Calculated properties

| compound | space group | system | theory | remark | result | lab value |
|---|---|---|---|---|---|---|
| Fe3Pd2Ni | Imma | +0.8% biaxial strain in the (001) plane | DFT (PBEsol) | - | maximum distance from Fe to its first-shell neighbors 2.736 Å; perpendicular strain ε⊥ along the (001) normal -0.983 % | - |
| Cr1 Mn8 Ta6 V1 | I4/mmm, #139 | - | PET-OMat-S (machine-learned potential) | - | volume 13.7 Å^3/atom | - |
| stannite Cu2ZnSiTe4 | I-42m | +1.5% uniaxial strain along [110] | hybrid DFT (HSE06) | - | calculated bandgap energy 1.01 eV | unstrained Cu2ZnSiTe4 (stannite, I-42m): band gap 1.47 eV (300 K, direct) |
| B1 Ca1 Pb2 Ru2 | P4/mmm, #123 | - | PET-OMAD-S (machine-learned potential) | - | c44 18.80 GPa; polycrystalline Poisson's ratio ν (Hill average) 0.313; polycrystalline longitudinal sound velocity 3.985 km s⁻¹; polycrystalline shear wave velocity 2.078 km s⁻¹; Debye temperature from elastic constants 258.5 K | - |
| C3 Ti2 V2 | R3m, #160 | under 6 GPa | DFT (r2SCAN) | - | volume 10.4 Å^3/atom | - |
| C5H4N2O3S2 | P-1 | - | rVV10 | - | volume 10.9 Å^3/atom | volume 11.38 Å³/atom (293 K, diffraction) |
| Au1 O1 S1 Y1 | Cmme, #67 | ε_biax = -1% in the (001) plane | DFT (r2SCAN) | doubtful | harmonic mean of the directional hole effective masses 0.309 m₀ | - |
| ordered TiSe2.5S0.5 | Pm, #6 | - | r²SCAN+D3(BJ) | - | calculated minimum direct band gap 0.334 eV | - |
| CuMoO4-III | P-1 | +2% biaxial strain in the (001) plane | DFT (r2SCAN) | - | volume 11.3 Å^3/atom | unstrained CuMoO4 (P-1): volume 11.13 Å³/atom (diffraction) |
| Ta5W4 | P-3m1 | on the lattice of Cr5W4 | MS-PBEl | - | DOS within ~0.2 eV of EF 0.438 states/eV per atom | - |
| Cu3 Sn4 | P-3m1, #164 | - | DFT (r2SCAN) | - | DOS within ~0.2 eV of EF 0.324 states/eV per atom | - |
| Cu1 O1 Y3 | P4/mbm, #127 | - | DFT (PBEsol) | - | E_f -1.25 eV per atom | - |
| ordered Mo0.5W0.5O3 | P4mm, #99 | under uniaxial strain of -2.4% in the [110] direction | HSE06@PBE | - | calculated minimum direct band gap 1.403 eV | - |
| Al7 Co2 Ni1 Ru4 | C2/m, #12 | - | PET-OMat-S (machine-learned potential) | - | volume 12.8 Å^3/atom | - |
| Hf2 Se4 Sn1 Te2 | C2/m, #12 | at the lattice parameters of Hf2TiSe4Te2 | HSE06+D3(BJ) | - | DOS within ~0.2 eV of EF 0.135 states/eV per atom | - |
| Ge2MnTe4 | R-3m | +0.5% biaxial strain in the (0001) plane | PBEsol+DMFT | - | calculated bandgap energy 0.00 eV | - |